Computed values

compound; space group; case; functional; result; measured
KSr2Cu; P-3m1, trigonal; -; DFT-PBEsol; heat of formation 0.00 eV per atom; -
BaIrSi; P213, cubic; -; DFT-r2SCAN; net magnetization 0.00 μB per atom; -
AlSb (aluminum antimonide); -; -; DFT-r2SCAN; incompressibility 56 GPa; bulk modulus 59 GPa (polycrystal, 298 K)
YMgCBr; P-3m1, trigonal; temperature: 300, bands: hse06, carriers: electrons, doping: 19; r2SCAN's bands fitted to HSE06's (with spin-orbit coupling); SOC-included HSE06 gap of the input bands 2.60 eV; -
LiMgHg2; P4/mmm, tetragonal; -; DFT-r2SCAN; "phonon-limited resistivity at 300 K along the most conductive direction (r2SCAN) 8.27 micro-ohm cm; ρ_max/ρ_min over crystal directions in r2SCAN 1.04; phonon-limited resistivity at 77 K from the Ziman formula (r2SCAN) 1.82 micro-ohm cm; temperature coefficient of resistivity (TCR) due to electron-phonon scattering at 300 K, calculated with r2SCAN 0.35 % per K; electron mean free time in the Drude model at 300 K 7.9 fs; intraband plasma energy at the r2SCAN level 8.55 eV"; -
γ′-gallium selenide; -; -; r2SCAN+D4; mean in-plane effective mass of electrons me* 0.15 m_0; -
LiCaGa; Pnma, orthorhombic; -; DFT-PBEsol; heat of formation -0.29 eV per atom; -
TiWO2(PO4)2; Pc, monoclinic; -; r2SCAN+rVV10; heat of formation -2.61 eV per atom; -
InNb6S8; P-3, trigonal; -; r2SCAN+rVV10; "free-carrier plasma frequency along the direction where it is highest 4.42 eV; plasma frequency spread Δωp (max − min) 3.81 eV"; -
LiMgPS4; I-4, tetragonal; -; DFT-r2SCAN; heat of formation -0.98 eV per atom; -
Tl2TeBr6; Fm-3m, cubic; -; r2SCAN+rVV10; volume 32.5 Å³/atom; Tl2TeBr6 (P4/mnc): volume 33.10 Å³/atom (diffraction)
OsSiTe; Pmn21, orthorhombic; -; DFT-r2SCAN; volume 18.8 Å³/atom; -
Sr2HgN; P-3m1, trigonal; -; r2SCAN+rVV10; "spectral width of the hyperbolic region 0.75 eV; C* 10; CIELAB lightness 67; redness (a*) 2; b* (yellowness/blueness) 10; plasma energy (minimum over polarisation directions) 2.37 eV"; -
Nb4TcSb; P3m1, trigonal; -; r2SCAN with the coupling to phonons; r2SCAN Sommerfeld coefficient 13.72 mJ/(mol K²); -
Na2Pb2O3; R32; -; r2SCAN, of the electrons alone, at long wavelengths; "refractive index 2.179; birefringence Δn 0.099"; -
BaCu2S2; P-3m1, trigonal; -; r2SCAN, at 300 K with vibrations; mean atomic volume at T = 300 K (r²SCAN, lattice vibrations included) 20.57 Å³/atom; BaCu2S2 (Pnma): volume 19.67 Å³/atom (diffraction)